Relaxed structures from a DFT study of C on Si's site in ZrSiO4 (I41/amd)

They can include metastable forms and reference structures, such as a clean host or a free molecule. Learned potentials proposed many of the starting structures, and made any amorphous part.

A periodic cell (CO168Si41Zr42, charge +1, atomic moments summing to 0.9 μB), relaxed in r2SCAN:
252
Lattice="-13.2452 0 5.988 -6.6226 -13.2452 0 3.3113 3.3113 14.9701" pbc="T T T"
O -4.537 -8.295 0.337
Si -3.312 -4.967 0.747
O -6.622 -12.68 1.366
O -6.625 -10.5 1.368
O -9.952 -12.807 1.822
O -3.313 -6.186 1.821
O -3.311 -3.749 1.821
C -6.625 -11.588 2.244
Zr -3.325 -1.665 2.245
Si -6.624 -4.962 2.25
O -7.842 -8.26 2.669
O -5.404 -8.262 2.669
O -5.41 -1.656 2.67
O -1.22 -1.672 2.669
O -7.713 -11.591 3.126
O -5.531 -11.589 3.125
O -12.025 -11.588 3.313
O -7.844 -4.967 3.32
O -5.404 -4.968 3.321
Zr -9.959 -11.589 3.697
Si -6.624 -8.276 3.743
Zr -9.936 -4.963 3.745
Zr -3.311 -4.967 3.747
Si -6.63 -1.657 3.743
O -9.918 -9.502 4.153
O -9.939 -7.061 4.162
O -3.308 -7.063 4.164
O -9.943 -2.872 4.174
O -3.315 -2.872 4.163
O -3.297 -0.431 4.155
O -13.248 -9.499 4.814
O -6.623 -9.516 4.786
O -13.249 -7.058 4.816
O -6.623 -7.066 4.822
O -6.627 -2.876 4.817
O -6.626 -0.435 4.814
O 0 -0.419 4.787
Zr -13.245 -11.59 5.239
Zr -6.621 -11.59 5.2
Si -9.931 -8.283 5.232
Zr -13.246 -4.967 5.234
Zr -6.622 -4.966 5.245
Si -9.939 -1.652 5.246
Si -3.308 -1.65 5.234
O -11.141 -11.59 5.64
O -8.705 -11.591 5.585
O -17.794 -11.589 5.693
O -15.344 -11.59 5.659
O -11.156 -4.968 5.665
O -8.715 -4.971 5.663
O -4.53 -4.97 5.665
O -2.093 -4.969 5.665
O -15.341 -8.276 6.316
O -11.151 -8.287 6.304
O -8.708 -8.282 6.301
O -4.536 -8.282 6.303
O -8.718 -1.659 6.317
O -2.086 -1.653 6.302
O -11.159 -1.64 6.325
O -4.528 -1.649 6.305
Si -16.555 -11.59 6.738
Si -9.91 -11.592 6.7
Zr -13.243 -8.276 6.733
Zr -6.621 -8.278 6.741
Si -9.934 -4.973 6.736
Si -3.311 -4.969 6.741
Zr -6.62 -1.658 6.735
Zr -13.247 -1.681 6.781
O -6.618 -10.376 7.14
O 0.005 0.441 7.14
O -13.244 -10.371 7.155
O -13.245 -6.183 7.159
O -6.618 -6.187 7.166
O -13.246 -3.746 7.165
O -6.618 -3.748 7.165
O -6.621 0.437 7.155
O -16.538 -10.372 7.811
O -9.905 -10.375 7.778
O -9.933 -6.193 7.807
O -3.313 -6.189 7.814
O -9.935 -3.752 7.809
O -3.31 -3.748 7.812
O -9.917 0.436 7.811
O -3.282 0.436 7.778
Si -13.236 -11.59 8.227
Si -6.618 -11.59 8.222
Zr -16.545 -8.269 8.235
Zr -9.931 -8.283 8.226
Zr -3.312 -8.28 8.232
Si -13.244 -4.971 8.238
Si -6.618 -4.968 8.24
Zr -9.923 -1.668 8.234
Zr -3.309 -1.658 8.228
O -14.46 -8.28 8.658
O -12.023 -8.28 8.652
O -7.84 -8.282 8.655
O -5.403 -8.281 8.657
O -12.027 -1.673 8.657
O -7.837 -1.655 8.66
O -5.399 -1.655 8.655
O -1.219 -1.654 8.657
O -14.461 -11.59 9.301
O -12.019 -11.59 9.298
O -14.465 -4.965 9.308
O -12.025 -4.965 9.308
O -7.84 -4.968 9.309
O -5.4 -4.967 9.317
O -1.214 1.655 9.297
O 1.219 1.656 9.305
Zr -16.527 -11.59 9.687
Si -13.239 -8.279 9.73
Si -6.622 -8.279 9.731
Zr -9.931 -4.973 9.732
Zr -3.312 -4.973 9.747
Si -13.246 -1.658 9.731
Si -6.616 -1.656 9.732
Si 0 -1.655 9.732
Zr -3.303 1.652 9.715
O -16.57 -9.503 10.143
O -9.934 -9.503 10.143
O -9.949 -0.431 10.143
O -3.311 -0.439 10.146
O -9.933 -7.063 10.152
O -3.312 -7.064 10.165
O -9.931 -2.873 10.151
O -3.311 -2.882 10.163
O -13.241 -9.501 10.8
O -6.62 -9.498 10.804
O -13.24 -7.059 10.803
O -6.62 -7.061 10.806
O -13.246 -2.868 10.81
O -6.616 -2.875 10.806
O -6.619 -0.434 10.801
O 0.002 -0.434 10.805
Si -16.558 -8.284 11.223
Si -9.934 -8.285 11.222
Si -3.312 -8.282 11.239
Zr -13.245 -4.969 11.232
Zr -6.62 -4.968 11.235
Si -9.936 -1.652 11.222
Si -3.312 -1.655 11.226
Zr -6.616 1.656 11.231
Zr 0.002 1.656 11.23
O -17.782 -11.588 11.574
O -15.348 -11.588 11.63
O -4.528 1.654 11.647
O -2.088 1.656 11.646
O -11.152 -4.966 11.652
O -8.711 -4.967 11.655
O -4.529 -4.996 11.684
O -2.095 -4.995 11.684
O 2.092 1.684 11.677
O -15.339 -8.286 12.295
O -11.153 -8.284 12.297
O -8.715 -8.284 12.296
O -4.526 -8.283 12.321
O -11.159 -1.652 12.291
O -4.53 -1.655 12.302
O -2.093 -1.653 12.302
O -8.716 -1.649 12.294
Si -16.578 -11.587 12.692
Zr -13.246 -8.279 12.723
Zr -6.624 -8.279 12.72
Si -9.933 -4.964 12.725
Zr -13.245 -1.657 12.729
Zr -6.623 -1.654 12.724
Zr -0.001 -1.655 12.727
Si -3.309 1.656 12.72
Si -3.312 -4.99 12.762
O -13.253 -10.371 13.147
O -6.63 0.438 13.146
O -6.622 -10.365 13.158
O -13.252 -6.186 13.152
O -6.62 -6.192 13.159
O -13.25 -3.747 13.153
O -6.617 -3.748 13.156
O 0.005 0.439 13.155
O -16.584 -10.371 13.773
O -9.933 -10.371 13.796
O -9.934 -6.183 13.798
O -3.312 -3.759 13.821
O -9.936 -3.742 13.796
O -9.962 0.441 13.77
O -3.311 0.438 13.796
O -3.312 -6.195 13.877
Zr -9.937 -8.277 14.216
Si -13.251 -4.967 14.227
Si -6.62 -4.968 14.227
Zr -3.313 -1.652 14.217
Zr -9.935 -1.648 14.216
Si -6.632 1.656 14.222
Si 0.002 1.658 14.227
Zr -3.312 -8.279 14.261
O -14.467 -8.281 14.646
O -12.027 -8.278 14.646
O -7.836 -8.277 14.639
O -12.026 -1.652 14.645
O -5.404 -1.651 14.648
O -1.222 -1.657 14.647
O -7.845 -1.647 14.643
O -5.386 -8.279 14.674
O -14.469 -4.968 15.305
O -12.03 -4.967 15.297
O -7.841 -4.961 15.298
O -5.4 -4.981 15.306
O -7.854 1.656 15.294
O -5.412 1.657 15.294
O -1.219 1.654 15.299
O 1.222 1.672 15.306
Si -13.247 -8.278 15.719
Si -6.626 -8.277 15.718
Zr -9.941 -4.961 15.718
Si -6.626 -1.648 15.718
Zr -9.941 1.662 15.718
Zr -3.32 1.656 15.715
Zr -3.312 -4.94 15.765
O -16.557 -9.497 16.145
O -9.933 -9.497 16.14
O -9.933 -7.056 16.14
O -9.935 -2.866 16.142
O -3.312 -2.876 16.148
O -9.935 -0.423 16.143
O -3.313 -0.438 16.141
O -13.249 -9.497 16.795
O -13.249 -7.06 16.795
O -6.64 -7.058 16.792
O -13.249 -2.874 16.795
O -6.624 -2.869 16.789
O -6.629 -0.431 16.794
Si -9.939 -8.276 17.209
Zr -13.25 -4.967 17.223
Zr -6.636 -4.953 17.215
Si -9.935 -1.646 17.214
Zr -6.631 1.658 17.221
O -11.16 -4.966 17.641
O -8.72 -4.966 17.64
O -4.539 1.655 17.64
O -8.72 1.685 17.667
O -15.343 -8.283 18.31
O -11.151 -8.278 18.289
O -11.154 -1.648 18.29
O -8.717 -1.647 18.29
Zr -13.246 -8.278 18.709
Si -9.94 -4.966 18.713
Si -9.937 1.679 18.745
O -13.25 -6.192 19.148
O -13.254 -3.749 19.145
O -6.627 2.882 19.148
O -9.937 0.45 19.807
O -9.936 2.883 19.863
Si -13.251 -4.969 20.216
O -12.025 -1.654 20.635

A periodic cell (CO64Si15Zr16), relaxed in r2SCAN with forces of up to 0.38 eV/Å left:
96
Lattice="6.6226 -6.6226 5.988 6.6226 6.6226 5.988 -6.6226 -6.6226 5.988" pbc="T T T"
O 1.229 -1.677 2.667
O -1.202 -1.645 2.655
Si 0.009 -1.657 3.742
Zr 3.327 1.657 3.701
O 3.329 -2.876 4.184
O 3.311 -0.436 4.156
O -0.007 -2.881 4.808
O 0.036 -0.445 4.81
Zr 0.014 -4.966 5.247
Si 3.324 -1.649 5.245
O 2.054 1.656 5.538
O -4.514 -4.966 5.639
O -2.072 -4.966 5.639
O 4.507 1.656 5.641
O 2.123 -4.967 5.672
O 4.578 -4.967 5.698
O 2.102 -1.66 6.314
O 4.551 -1.658 6.315
Si -3.284 -4.966 6.707
Zr 0.01 -1.642 6.738
Si 3.243 1.656 6.672
Si 3.342 -4.967 6.759
Zr 6.639 -1.624 6.768
Zr 6.638 4.938 6.768
O 0.005 -6.189 7.162
O 0.006 -3.743 7.162
O 6.622 0.436 7.159
O 6.622 2.878 7.159
O 6.791 -6.047 7.268
O 6.794 -3.887 7.267
O -3.287 -6.186 7.786
O 3.318 -6.199 7.809
O -3.287 -3.748 7.787
O 3.319 -3.734 7.809
O 3.261 0.439 7.761
O 3.262 2.873 7.762
C 7.082 -4.967 7.926
Zr -3.296 -8.282 8.24
Zr 3.308 -8.271 8.236
Si 0.011 -4.966 8.234
Zr 3.308 -1.662 8.236
Si 6.622 1.656 8.235
O 5.42 -1.664 8.643
O -1.215 -8.294 8.68
O 1.221 -8.299 8.676
O -1.215 -1.639 8.68
O 1.221 -1.633 8.676
O 7.851 -1.632 8.655
O 7.778 -4.968 9.007
O -1.231 -4.966 9.295
O 1.205 -4.966 9.32
O 5.392 1.656 9.284
O 7.836 1.656 9.314
O 5.339 -4.966 9.443
Si 6.631 -1.653 9.73
Zr 3.307 1.657 9.687
Si 0.005 -8.291 9.752
Zr 3.399 -4.966 9.759
Si 0.005 -1.642 9.751
Zr 9.932 1.656 9.754
O 3.329 -9.51 10.147
O 9.933 -2.873 10.144
O 3.328 -0.422 10.147
O 3.304 -7.076 10.163
O 3.304 -2.856 10.162
O 9.952 -0.434 10.171
O -0.001 -7.067 10.819
O -0.002 -2.865 10.819
O 6.657 -2.865 10.798
O 6.616 -0.429 10.798
O 0.005 -9.499 10.856
O 0.005 -0.434 10.856
Zr 6.485 -4.966 11.112
Zr 0.011 -11.59 11.181
Si 3.317 -8.293 11.228
Zr 0 -4.966 11.204
Si 9.946 -1.661 11.233
Si 3.317 -1.64 11.228
O 2.055 -4.965 11.683
O 4.5 -4.965 11.757
O 2.094 -8.302 12.303
O 4.535 -8.276 12.306
O 4.534 -1.656 12.306
O 8.724 -1.65 12.302
O 11.173 -1.652 12.303
O 2.093 -1.632 12.303
Zr 6.633 -1.668 12.727
Si 3.251 -4.966 12.768
O 6.605 -6.198 13.14
O 6.605 -3.734 13.14
O 3.265 -6.19 13.833
O 3.266 -3.743 13.834
Zr 3.327 -8.273 14.228
Si 6.605 -4.966 14.186
O 5.399 -4.966 15.288
O 7.822 -4.966 15.278

A periodic cell (CO64Si15Zr16, charge -2), relaxed in r2SCAN with forces of up to 0.34 eV/Å left:
96
Lattice="6.6226 -6.6226 5.988 6.6226 6.6226 5.988 -6.6226 -6.6226 5.988" pbc="T T T"
O -1.239 -1.694 2.71
O 1.206 -1.637 2.674
Si -0.002 -1.667 3.76
Zr 3.218 1.66 3.774
O 3.298 -2.859 4.146
O 3.31 -0.442 4.192
O 0.048 -2.888 4.83
O -0.014 -0.465 4.839
Si 3.304 -1.666 5.249
Zr 0.152 -4.966 5.29
O 4.568 -4.96 5.486
O -4.484 -5.012 5.682
O -2.038 -4.962 5.701
O 2.234 -4.964 5.724
O 4.564 1.663 5.702
O 2.124 1.645 5.791
O 2.094 -1.651 6.333
O 4.524 -1.683 6.308
Zr 6.63 -1.768 6.721
Si -3.273 -4.967 6.763
Si 3.614 -5.012 6.835
Zr 0.013 -1.629 6.765
Si 3.376 1.645 6.796
Zr 6.604 4.987 6.775
O 6.597 -3.697 6.97
O 0.036 -6.175 7.175
O 0.043 -3.729 7.192
O 6.648 0.456 7.176
O 6.634 2.904 7.198
O 6.281 -6.162 7.308
O 3.109 -6.255 7.832
O -3.294 -6.193 7.824
C 5.363 -5.38 7.837
O -3.284 -3.731 7.811
O 3.287 -3.747 7.859
O 3.392 0.42 7.852
O 3.386 2.871 7.853
Zr -3.313 -8.261 8.245
Zr 3.284 -8.287 8.259
Si -0.003 -4.956 8.254
Zr 3.326 -1.681 8.25
Si 6.655 1.657 8.255
O -1.226 -8.216 8.634
O 1.214 -8.249 8.631
O 5.402 -1.651 8.662
O 7.861 -1.665 8.671
O -1.201 -1.616 8.693
O 1.234 -1.625 8.705
O 5.332 -5.202 9.122
O -1.215 -4.96 9.316
O 5.455 1.659 9.347
O 7.891 1.665 9.318
O 1.198 -4.947 9.355
O 7.919 -4.946 9.483
Si -0.003 -8.213 9.694
Si 6.628 -1.662 9.719
Zr 9.989 1.659 9.736
Zr 3.235 -4.97 9.76
Si 0.013 -1.61 9.778
Zr 3.371 1.645 9.77
O 3.304 -9.506 10.188
O 3.304 -7.067 10.182
O 3.293 -2.877 10.189
O 9.977 -2.869 10.17
O 3.327 -0.443 10.176
O 9.926 -0.443 10.15
O 0.02 -9.466 10.689
O 0.01 -7.029 10.791
O 6.558 -2.875 10.786
O -0.004 -2.844 10.841
O 6.661 -0.44 10.802
O 0.031 -0.405 10.873
Zr 6.756 -4.978 11.087
Si 3.301 -1.651 11.249
Si 9.932 -1.653 11.232
Zr 0.046 -11.476 11.261
Si 3.325 -8.285 11.251
Zr -0.013 -4.966 11.257
O 4.562 -4.964 11.576
O 2.112 -4.956 11.68
O 2.112 -8.273 12.317
O 4.554 -8.294 12.312
O 8.703 -1.715 12.282
O 2.08 -1.628 12.322
O 4.525 -1.643 12.306
O 11.137 -1.621 12.324
Si 3.383 -4.961 12.705
Zr 6.619 -1.668 12.704
O 6.678 -6.189 13.15
O 6.668 -3.72 13.139
O 3.375 -6.187 13.773
O 3.362 -3.73 13.768
Zr 3.316 -8.285 14.236
Si 6.687 -4.949 14.197
O 5.452 -4.948 15.24
O 7.909 -4.949 15.276

A periodic cell (CO64Si15Zr16, charge -2), relaxed in r2SCAN with forces of up to 0.45 eV/Å left:
96
Lattice="6.6226 -6.6226 5.988 6.6226 6.6226 5.988 -6.6226 -6.6226 5.988" pbc="T T T"
O -1.218 -1.69 2.674
O 1.244 -1.701 2.682
Si 0.01 -1.704 3.732
Zr 3.198 1.65 3.756
O 3.308 -2.901 4.172
O 3.308 -0.457 4.163
O 0.012 -2.939 4.796
O -0.015 -0.484 4.803
Zr 0.011 -5.131 5.203
Si 3.313 -1.671 5.231
O -2.081 -5.02 5.681
O 2.093 -5.024 5.668
O 4.517 -4.956 5.662
O -4.514 -4.918 5.69
O 4.557 1.639 5.678
O 2.12 1.605 5.755
O 2.096 -1.663 6.299
O 4.532 -1.655 6.3
Si 3.314 -4.976 6.739
Zr 0.003 -1.725 6.708
Zr 6.63 -1.614 6.736
Zr 6.638 5.04 6.721
Si -3.304 -4.98 6.759
Si 3.367 1.641 6.77
O 6.655 -6.287 7.007
O 0.014 -3.81 7.137
O 6.647 0.434 7.132
O 0.019 -6.243 7.166
O 6.636 2.851 7.165
O 6.476 -3.71 7.385
O -3.326 -6.205 7.818
O 3.347 -6.185 7.823
O -3.291 -3.752 7.814
O 3.293 -3.742 7.792
O 3.342 0.428 7.84
O 3.354 2.864 7.833
Zr -3.313 -8.292 8.237
Zr 3.339 -8.291 8.239
Si 0.012 -5.008 8.232
Zr 3.325 -1.645 8.228
Si 6.641 1.638 8.226
O -1.219 -1.748 8.63
O 1.229 -1.745 8.631
O 7.867 -1.623 8.632
O -1.213 -8.354 8.704
O 1.243 -8.346 8.707
C 6.347 -3.77 8.688
O 5.357 -1.506 8.652
O 5.469 -4.652 9.221
O -1.199 -5.001 9.305
O 1.258 -4.989 9.287
O 5.42 1.606 9.304
O 7.867 1.603 9.292
O 7.858 -4.821 9.462
Zr 3.364 -4.957 9.709
Si 6.605 -1.981 9.657
Si 0.004 -1.734 9.689
Zr 9.971 1.637 9.722
Si 0.014 -8.365 9.774
Zr 3.308 1.645 9.76
O 3.349 -7.059 10.149
O 3.337 -9.505 10.163
O 3.358 -2.872 10.154
O 9.92 -2.875 10.173
O 3.271 -0.437 10.182
O 9.959 -0.444 10.155
O 0.003 -0.483 10.697
O 0.02 -7.096 10.796
O 0.016 -2.924 10.781
O 6.64 -0.59 10.757
O 0.01 -9.547 10.901
O 6.626 -2.913 11.023
Si 3.328 -8.279 11.222
Zr 0.008 -4.976 11.217
Zr 6.708 -5.012 11.22
Si 3.327 -1.662 11.239
Si 9.935 -1.656 11.236
Zr 0.004 -11.739 11.4
O 2.127 -4.974 11.632
O 4.565 -5.009 11.616
O 2.102 -8.276 12.283
O 4.54 -8.298 12.293
O 2.11 -1.707 12.299
O 11.157 -1.672 12.295
O 4.531 -1.646 12.328
O 8.741 -1.647 12.337
Si 3.351 -4.989 12.701
Zr 6.635 -1.715 12.745
O 6.645 -6.266 13.186
O 6.651 -3.814 13.224
O 3.344 -6.209 13.773
O 3.354 -3.773 13.782
Zr 3.3 -8.295 14.218
Si 6.645 -5.047 14.269
O 5.406 -5.035 15.314
O 7.876 -5.029 15.324

A periodic cell (CO64Si15Zr16, charge +2), relaxed in HSE06 with forces of up to 0.29 eV/Å left:
96
Lattice="6.6226 -6.6226 5.988 6.6226 6.6226 5.988 -6.6226 -6.6226 5.988" pbc="T T T"
O -1.191 -1.608 2.631
O 1.195 -1.607 2.602
Si 0.016 -1.632 3.734
Zr 3.378 1.665 3.699
O 3.321 -2.871 4.146
O 3.3 -0.435 4.155
O 0.013 -2.875 4.78
O 0.1 -0.441 4.831
Zr 0.023 -4.967 5.231
Si 3.329 -1.66 5.233
O -4.515 -5.07 5.59
O -2.078 -4.988 5.645
O 2.162 -4.96 5.644
O 4.532 1.647 5.629
O 2.097 1.656 5.577
O 4.638 -4.977 5.696
O 2.123 -1.688 6.331
O 4.565 -1.681 6.294
Si -3.312 -4.98 6.698
Si 3.375 -4.981 6.739
Zr 0.026 -1.665 6.732
Zr 6.662 -1.596 6.734
Si 3.297 1.643 6.695
Zr 6.621 4.769 6.747
O 0.012 -6.181 7.128
O 7.13 -3.924 7.124
O 0.009 -3.745 7.141
O 6.626 0.411 7.147
O 6.621 2.807 7.147
O -3.373 -6.168 7.816
O 3.291 -6.204 7.808
O -3.284 -3.759 7.777
O 3.333 -3.78 7.838
O 3.311 0.425 7.772
O 3.311 2.853 7.781
Zr -3.301 -8.285 8.222
Zr 3.3 -8.289 8.227
O 5.742 -5.111 8.219
Si -0.012 -4.969 8.197
C 6.937 -4.549 8.198
Zr 3.321 -1.683 8.227
Si 6.636 1.602 8.246
O -1.216 -8.27 8.649
O 1.211 -8.3 8.633
O 5.453 -1.755 8.601
O 7.857 -1.665 8.644
O -1.193 -1.608 8.68
O 1.226 -1.619 8.689
O 7.696 -4.712 9.173
O -1.227 -4.983 9.28
O 1.169 -4.976 9.307
O 5.42 1.626 9.3
O 7.851 1.634 9.308
O 5.303 -5.275 9.527
Si 0.005 -8.272 9.712
Si 6.637 -1.679 9.722
Zr 3.353 1.626 9.696
Zr 9.929 1.648 9.731
Zr 3.196 -4.993 9.752
Si 0.012 -1.618 9.769
O 3.333 -9.526 10.142
O 3.259 -7.093 10.142
O 9.959 -2.879 10.127
O 3.36 -0.47 10.114
O 3.309 -2.9 10.158
O 9.96 -0.44 10.155
O 0.017 -9.483 10.815
O 0.013 -7.062 10.796
O -0.006 -2.886 10.801
O 6.601 -2.898 10.795
O 6.621 -0.453 10.785
O 0.008 -0.431 10.932
Zr 0.043 -11.54 11.038
Si 3.326 -8.303 11.219
Zr -0.017 -4.997 11.193
Si 3.312 -1.669 11.216
Si 9.949 -1.667 11.219
Zr 6.602 -4.981 11.283
O 2.061 -4.982 11.657
O 4.507 -4.989 11.661
O 2.111 -8.29 12.301
O 4.553 -8.271 12.291
O 2.079 -1.659 12.283
O 4.517 -1.651 12.31
O 8.724 -1.677 12.285
O 11.169 -1.676 12.302
Si 3.29 -4.977 12.73
Zr 6.625 -1.647 12.699
O 6.631 -6.183 13.122
O 6.613 -3.748 13.118
O 3.299 -6.186 13.811
O 3.287 -3.755 13.798
Zr 3.342 -8.276 14.212
Si 6.622 -4.963 14.174
O 7.838 -4.962 15.248
O 5.424 -4.96 15.268

A periodic cell (CO64Si15Zr16, charge +1, net moment 1 μB), relaxed in HSE06 with forces of up to 0.18 eV/Å left:
96
Lattice="6.6226 -6.6226 5.988 6.6226 6.6226 5.988 -6.6226 -6.6226 5.988" pbc="T T T"
O -1.216 -1.679 2.663
O 1.212 -1.678 2.663
Si -0.002 -1.656 3.747
Zr 3.354 1.655 3.704
O 3.311 -2.875 4.164
O 3.301 -0.438 4.161
O -0.002 -2.865 4.83
O -0.001 -0.42 4.799
Zr -0.002 -4.968 5.241
Si 3.309 -1.657 5.243
O 2.087 1.655 5.581
O 4.52 1.654 5.647
O -4.55 -4.968 5.685
O -2.105 -4.969 5.656
O 2.101 -4.968 5.656
O 4.546 -4.969 5.685
O 2.09 -1.655 6.322
O 4.528 -1.664 6.323
Si -3.314 -4.968 6.738
Si 3.311 -4.968 6.738
Zr -0.002 -1.649 6.748
Si 3.286 1.655 6.705
Zr 6.621 -1.617 6.783
Zr 6.621 4.924 6.783
O -0.001 -6.188 7.166
O -0.002 -3.748 7.166
O 6.621 0.443 7.154
O 6.62 2.865 7.154
O 6.62 -6.048 7.366
O 6.617 -3.887 7.365
O -3.292 -6.181 7.823
O 3.287 -6.182 7.822
O -3.291 -3.754 7.823
O 3.288 -3.754 7.822
O 3.281 0.443 7.79
O 3.282 2.867 7.79
Zr -3.305 -8.289 8.236
Zr 3.301 -8.289 8.237
Si 0 -4.968 8.23
C 6.614 -4.964 8.233
Zr 3.301 -1.647 8.237
Si 6.621 1.654 8.242
O -1.214 -8.306 8.682
O 1.21 -8.307 8.682
O -1.214 -1.63 8.682
O 1.21 -1.63 8.682
O 5.406 -1.634 8.652
O 7.835 -1.636 8.652
O 5.538 -4.969 9.111
O 7.7 -4.966 9.104
O -1.21 -4.968 9.32
O 1.209 -4.967 9.32
O 5.4 1.654 9.306
O 7.84 1.655 9.306
Zr 3.271 -4.968 9.692
Si 6.621 -1.658 9.735
Zr 3.303 1.655 9.723
Zr 9.938 1.655 9.723
Si -0.002 -8.302 9.766
Si -0.002 -1.633 9.766
O 3.317 -7.061 10.149
O 3.317 -2.875 10.149
O 9.924 -2.876 10.149
O 3.308 -9.498 10.152
O 3.307 -0.438 10.152
O 9.934 -0.438 10.152
O -0.002 -7.069 10.826
O -0.002 -2.867 10.826
O 6.621 -2.894 10.787
O 6.621 -0.449 10.818
O -0.002 -9.5 10.89
O -0.002 -0.435 10.891
Si 3.31 -8.28 11.23
Zr -0.001 -4.968 11.233
Zr 6.617 -4.969 11.204
Si 3.31 -1.656 11.23
Si 9.931 -1.657 11.231
Zr -0.001 -11.589 11.257
O 2.099 -4.968 11.635
O 4.53 -4.968 11.572
O 2.09 -8.288 12.311
O 4.528 -8.277 12.309
O 4.528 -1.658 12.309
O 8.713 -1.659 12.31
O 2.09 -1.648 12.311
O 11.151 -1.648 12.312
Si 3.331 -4.968 12.695
Zr 6.621 -1.664 12.736
O 6.621 -6.174 13.134
O 6.62 -3.762 13.134
O 3.336 -6.18 13.779
O 3.336 -3.756 13.779
Zr 3.317 -8.269 14.224
Si 6.621 -4.968 14.225
O 5.414 -4.968 15.315
O 7.827 -4.968 15.315

A periodic cell (CO64Si15Zr16), relaxed in HSE06 with forces of up to 0.13 eV/Å left:
96
Lattice="6.6226 -6.6226 5.988 6.6226 6.6226 5.988 -6.6226 -6.6226 5.988" pbc="T T T"
O -1.217 -1.673 2.671
O 1.218 -1.672 2.671
Si 0 -1.663 3.749
Zr 3.282 1.655 3.691
O 3.309 -2.873 4.161
O 3.301 -0.44 4.158
O 0 -2.875 4.825
O 0 -0.446 4.815
Zr 0.001 -4.967 5.241
Si 3.312 -1.656 5.24
O 2.083 1.655 5.585
O 4.513 1.655 5.641
O -4.522 -4.967 5.666
O -2.092 -4.968 5.654
O 2.093 -4.969 5.654
O 4.523 -4.967 5.666
O 2.095 -1.658 6.318
O 4.527 -1.667 6.322
Si -3.304 -4.968 6.731
Si 3.304 -4.968 6.731
Zr 0 -1.642 6.749
Si 3.287 1.655 6.7
Zr 6.623 -1.683 6.789
Zr 6.622 4.999 6.789
O 0 -6.189 7.17
O 0.001 -3.747 7.169
O 6.623 0.433 7.152
O 6.623 2.879 7.152
O 6.623 -6.057 7.328
O 6.623 -3.884 7.333
O -3.293 -6.185 7.809
O 3.295 -6.185 7.809
O -3.294 -3.75 7.809
O 3.295 -3.75 7.809
O 3.281 0.442 7.785
O 3.281 2.868 7.786
Zr -3.303 -8.287 8.234
Zr 3.303 -8.287 8.234
Si 0.001 -4.968 8.241
C 6.624 -4.965 8.233
Zr 3.303 -1.648 8.233
Si 6.623 1.657 8.227
O -1.213 -8.31 8.683
O 1.213 -8.31 8.683
O -1.213 -1.626 8.682
O 1.213 -1.626 8.682
O 5.406 -1.638 8.659
O 7.84 -1.638 8.659
O 5.536 -4.969 9.138
O 7.709 -4.969 9.137
O -1.222 -4.967 9.315
O 1.223 -4.968 9.316
O 5.402 1.656 9.298
O 7.844 1.655 9.298
Zr 3.342 -4.967 9.678
Si 6.623 -1.649 9.737
Zr 3.297 1.655 9.718
Zr 9.948 1.655 9.719
Si 0 -8.304 9.768
Si 0 -1.632 9.767
O 3.314 -9.496 10.149
O 3.322 -7.063 10.146
O 3.323 -2.872 10.146
O 9.923 -2.872 10.146
O 3.313 -0.439 10.149
O 9.933 -0.439 10.149
O 0 -7.077 10.827
O 0 -2.858 10.826
O 6.623 -2.867 10.801
O 6.622 -0.437 10.814
O 0 -9.507 10.883
O 0 -0.427 10.88
Zr 6.623 -4.968 11.135
Si 3.311 -8.278 11.228
Zr 0.001 -4.966 11.228
Si 3.312 -1.656 11.228
Si 9.934 -1.656 11.228
Zr 0 -11.591 11.32
O 2.111 -4.968 11.629
O 4.541 -4.968 11.574
O 2.096 -8.289 12.31
O 4.528 -8.28 12.306
O 4.529 -1.654 12.307
O 8.717 -1.654 12.306
O 2.096 -1.645 12.31
O 11.15 -1.646 12.31
Si 3.337 -4.968 12.688
Zr 6.623 -1.671 12.738
O 6.623 -6.18 13.136
O 6.623 -3.755 13.136
O 3.342 -6.181 13.774
O 3.342 -3.755 13.774
Zr 3.32 -8.271 14.222
Si 6.623 -4.967 14.222
O 5.411 -4.967 15.308
O 7.835 -4.967 15.308
